DFT results

IrNiSi2 (Pmn21, orthorhombic) / PBE / a: 3.477 angstrom / unit-cell parameter b: 5.265 angstrom / lattice constant c: 5.916 angstrom / calculated density: 9.417 g/cc / average nearest-neighbour interatomic distance: 2.368 angstrom / shortest nearest-neighbor distance: 2.361 angstrom
Ag2InSn, film with its surfaces parallel to the (010) planes, roughly 10 angstroms thick, using the ordered phase's crystallographic axes / PBEsol / a: 5.733 angstrom / unit-cell parameter b: 6.087 angstrom / average nearest-neighbour interatomic distance: 2.866 angstrom / z_max − z_min of the atomic positions: 7.839 angstrom
iron(III) vanadate-II / PBE (remark: not the ground state) / a: 5.673 angstrom / unit-cell parameter b: 8.381 angstrom / lattice constant c: 6.231 angstrom [experimental value: a = 5.628, b = 8.272, c = 6.112 Å (on the paper's own axes)]
In (indium), film with its surfaces parallel to the (001) planes, film thickness ~12 Å / PBE / a: 3.386 angstrom / average nearest-neighbour interatomic distance: 3.375 angstrom / z_max − z_min of the atomic positions: 9.552 angstrom
Si3CSn2 (Imm2, orthorhombic) / PBEsol / a: 3.727 angstrom / unit-cell parameter b: 11.79 angstrom / lattice constant c: 5.492 angstrom / calculated density: 4.594 g/cc / average nearest-neighbour interatomic distance: 2.205 angstrom / shortest nearest-neighbor distance: 2.067 angstrom
FeCoB2 (Pmn21, orthorhombic), substitutional aluminum impurity at the iron site, x_Al = 25% / PBEsol / a: 2.987 angstrom / unit-cell parameter b: 5.294 angstrom / lattice constant c: 3.937 angstrom / average distance from the dopant site to its 7 nearest neighbors: 2.213 angstrom / ΔV/V (per-atom volumes): 2.012 %
TaNbSSe3 (P3m1, trigonal), substitutional tellurium impurity at the selenium site (site 2 of 6), site fraction 1/18 / PBE+D3(BJ) / a: 3.400 angstrom / lattice constant c: 24.51 angstrom / average distance from the dopant site to its 3 nearest neighbors: 2.791 angstrom / ΔV/V (per-atom volumes): 0.903 %
GeHf2O6 (C222, orthorhombic), substitutional nitrogen impurity at the oxygen site (next to 2 Hf), x_N = 16.7% / PBE / a: 6.095 angstrom / unit-cell parameter b: 10.18 angstrom / lattice constant c: 6.596 angstrom / average distance from the dopant site to its 2 nearest neighbors: 2.028 angstrom / ΔV/V (per-atom volumes): 2.532 %